FeCo2Ni3Pt3 (Pmmm)
functional: DFT-r2SCAN
energy of formation: -0.18 eV per atom

Hg1 Li2 Te2 (Fdd2)
functional: r2SCAN+rVV10
volume: 27.3 Å³ per atom

Al1 In1 Se3 (Cmc2₁)
functional: rev-vdW-DF2
net moment: 0.00 μB per atom

TlLaTeSe (F-43m), (311) surface
functional: r2SCAN+rVV10
surface energy: 0.53 J/m²

Bi4 Pb7 Se2 Te11 (P1̄)
functional: r2SCAN+rVV10
volume: 35.1 Å³ per atom

Ca2 S4 Ti1 (Pbam)
functional: r2SCAN+rVV10
energy of formation: -2.00 eV per atom

Rh2 W1 (P2₁/m)
functional: DFT-r2SCAN
density: 15.15 g/cm³
energy above competing phases: 37 meV/atom
cohesive energy: 6.51 eV/atom
states at Fermi level: 0.63 per eV per atom

Cu2HgSiTe3Se (Cm)
functional: DFT-HSE06
calculated least direct gap: 0.81 eV

TcMnB2 (I41md)
functional: DFT-r2SCAN
net moment: 0.00 μB per atom

Al12W5N13 (I-4m2)
functional: DFT-r2SCAN
density: 6.97 g/cm³
energy above competing phases: 91 meV/atom
cohesive energy: 6.09 eV/atom
states at Fermi level: 0.10 per eV per atom

Ca4AgO5 (I4/m)
functional: DFT-r2SCAN
contrast of the reflectance between polarisations at 633 nm: 8 points
mean ε2 of the transitions between bands from 800 to 2500 nm: 1.3
mean absorption of a small sphere in water from 700 to 1350 nm: 17.9 μm² per μm³
mean absorption of a small sphere in water from 400 to 700 nm: 9.0 μm² per μm³

As2 Hf1 Se1 Ta2 (P6̄m2), (0001) facet
functional: DFT-r2SCAN
surface energy: 1.49 J/m²

Cu6 Te8 Ti1 W1 (F4̄3m)
functional: DFT-HSE06
density: 6.31 g/cm³

Pd1 Rb4 (P3̄m1)
functional: r2SCAN+rVV10
density: 2.28 g/cm³
energy above competing phases: 85 meV/atom
cohesive energy: 1.47 eV/atom
states at Fermi level: 0.67 per eV per atom

Bi1 La9 P6 S2 (P2/m)
functional: r2SCAN, with independent particles
film's extinction coefficient k at 193 nm: 2.05
film's refractive index n at 193 nm: 2.09
thickness for an optical density of 3 at 193 nm: 51 nm

Mg3 Mo1 O6 (R3)
functional: r2SCAN's bands fitted to HSE06's (with spin-orbit coupling)
band gap of the bands used, in HSE06 with spin-orbit coupling: 3.83 eV

Os5 Sc1 Zr4 (P4/m), (111) facet
functional: DFT-r2SCAN
surface energy: 2.85 J/m²

Mg1 O4 W1 (C2)
functional: r2SCANh
volume: 12.6 Å³ per atom
experimental value: Mg1 O4 W1 (P2/c): volume 11.00 Å³/atom (diffraction)

CdAu2SnS4 (P-42c), temperature: 300
functional: DFT-HSE06
lattice thermal conductivity along c at 300 K by the Boltzmann equation in HSE06: 1.02 W/(m K)

Nb1 P2 S8 (P4̄n2)
functional: AMSET without the carriers' screening of phonons (r2SCAN's bands fitted to HSE06's, with spin-orbit coupling)
mobility of holes at 900 K by AMSET: 0.0 cm²/(V s)
peak power factor with holes at 900 K by AMSET: 0.4 μW/(cm K²)
Seebeck coefficient with 10¹⁹ holes per cm³ at 900 K by AMSET: 508 μV/K
peak figure of merit with holes at 900 K for an assumed lattice: 0.03
mobility of holes at 900 K by AMSET along the second-best axis: 0.0 cm²/(V s)
rate at which polar phonons scatter holes in the pure crystal at 900 K: 529.2 per ps

Ga2Se3 (C2/m)
functional: r2SCANh
calculated least direct gap: 0.36 eV
density: 5.49 g/cm³
energy above competing phases: 156 meV/atom
experimental value: Ga2Se3 (α, sphalerite, F-43m): smallest direct gap 2.1 eV

Al1 Ga1 Sb2 (P4̄m2)
functional: r2SCAN+rVV10
calculated band gap: 0.73 eV

Ga2 O6 Rh1 Sc1 (P1̄)
functional: Boltzmann equation in the hybrid HSE06
share of the lattice thermal conductivity that is tunnelling between modes at 300 K by the Boltzmann equation in HSE06: 1.35 %
ratio of the best direction's lattice thermal conductivity to the worst's at 300 K by the Boltzmann equation in HSE06: 1.58
lattice thermal conductivity in its worst direction at 300 K by the Boltzmann equation in HSE06: 20.60 W/(m K)
mean width of the phonons, as a share of their frequency, at 300 K by the Boltzmann equation in HSE06: 0.71 %
mean lattice thermal conductivity in HSE06 at 300 K: 25.9 W/(m K)

Ba1 Bi2 Sn2 (R3̄m)
functional: DFT-r2SCAN
volume: 36.6 Å³ per atom

O9 Se2 V2 (P2₁/c)
functional: DD-RSH-CAM with spin-orbit coupling
calculated band gap: 4.51 eV

As4 Ga3 Ge1 La2 Na1 O2 (P3m1)
functional: DFT-HSE06
energy of formation: -1.32 eV per atom

YBeSi (P63/mmc)
functional: DFT-PBEsol
volume: 17.0 Å³ per atom

Ga2 K3 N3 (Cmcm)
functional: DFT-r2SCAN
energy of formation: -0.15 eV per atom

B2 Hf1 Mg1 O6 (R3̄)
functional: r2SCAN+rVV10
bulk modulus: 157 GPa

As5 Br1 Cl2 Ga5 H5 I2 (P3m1)
functional: HSE06+D3
calculated band gap: 1.42 eV

Bi1 F8 Rb2 Sb1 (P2₁)
functional: DD-r2SCANH with spin-orbit coupling
calculated band gap: 6.74 eV

Ba7 Fe2 Na1 Nb3 O24 Ti3 (R3m)
functional: PBEsol+U
electronic permittivity: 6.21
lowest optical vibration at Γ: 91 cm⁻¹
highest vibration at Γ, with the longitudinal shift: 799 cm⁻¹
mean frequency of the polar vibrations: 124 cm⁻¹